PtCuO2 (space group Pmna) was studied in r2SCAN, where its bulk modulus B equals 183 GPa.
Mo3N3H (space group P-3m1) was studied in r2SCAN, where its bulk modulus B equals 323 GPa.
lithium tetrasilicate (space group P2_1/c) was studied in r2SCAN, where its bulk modulus B equals 60 GPa.
Mg3SbN (space group Pm-3m) was studied in r2SCAN, where its bulk modulus B equals 86 GPa.
CsBC7 (space group P6_3/mmc) was studied in PBEsol, where its bulk modulus B equals 100 GPa.
Within r2SCAN, Hf3Be5Si (space group P-6m2) is found to have a bulk modulus B of 140 GPa.
Within r2SCAN, Ta3LaO9 (space group P2_1/m) is found to have a bulk modulus B of 139 GPa.
Ga4Nd3LaO12 (space group Pm) was studied in r2SCAN, where its bulk modulus B equals 184 GPa.
Within r2SCAN, GaCo4 (space group P-1) is found to have a bulk modulus B of 183 GPa.
Within r2SCAN, BiY2Ba2RaLi3O9 (space group C222_1) is found to have a bulk modulus B of 92 GPa.
rubidium perrhenate (space group Pbcn) was studied in r2SCAN+rVV10, where its bulk modulus B equals 21 GPa. In experiments on RbReO4 (I41/a), the bulk modulus is 19.5 GPa (synchrotron powder XRD in a diamond-anvil cell).
Within r2SCAN, Mo6V2MgS16 (space group Pnnm) is found to have a bulk modulus B of 55 GPa.
Within r2SCAN, MnY3Si5 (space group P-62m) is found to have a bulk modulus B of 98 GPa.
Within r2SCAN, PdHg2 (space group P4/mmm) is found to have a bulk modulus B of 78 GPa.
Within r2SCAN, Zr30NiIn4CBi18 (space group P31m) is found to have a bulk modulus B of 100 GPa.
CaSi4O9 (space group P2_1) was studied in r2SCAN, where its bulk modulus B equals 47 GPa.
Sn10HgAs30 (space group R-3m) was studied in r2SCAN+rVV10, where its bulk modulus B equals 29 GPa.
RuTcV4 (space group Cmmm) was studied in r2SCAN, where its bulk modulus B equals 250 GPa.
Within r2SCAN+U, Y5V2O12 (space group P-1) is found to have a bulk modulus B of 159 GPa.
Gd12Al16Hf3O48 (space group R-3) was studied in r2SCAN, where its bulk modulus B equals 165 GPa.
RbLi6B2O6F (space group Pnma) was studied in r2SCAN, where its bulk modulus B equals 55 GPa.
Sn5O6 (space group Cc) was studied in r2SCAN, where its bulk modulus B equals 24 GPa.
Cu2SiS3 (space group Imm2) was studied in r2SCAN, where its bulk modulus B equals 89 GPa.
Within r2SCAN+rVV10, Ta2CaF12 (space group R-3) is found to have a bulk modulus B of 19 GPa.